Computed values

Ba2B6O9(OH)4 (space group P21), on the r2SCAN structure by HSE06 with spin-orbit coupling → theoretical least direct gap 7.23 eV
CoF2 (space group P42/mnm) by vdW-DF-cx → spin moment of Co 2.52 μB; vs experiment: ordered moment = 2.57 μB (rutile, powder, for Co, neutron diffraction)
hcp cobalt metal by rev-vdW-DF2 → spin moment of Co 1.64 μB; vs experiment: ordered moment = 1.71 μB (powder, for Co)
Ag$_7$PbP$_3$S$_{12}$ (space group No. 14) by DFT (PBE) (remark: it relaxed far from the starting structure) → lattice constant a 10.998 Å, lattice constant b 10.141 Å, lattice constant c 21.764 Å, cell angle β 119.51 degrees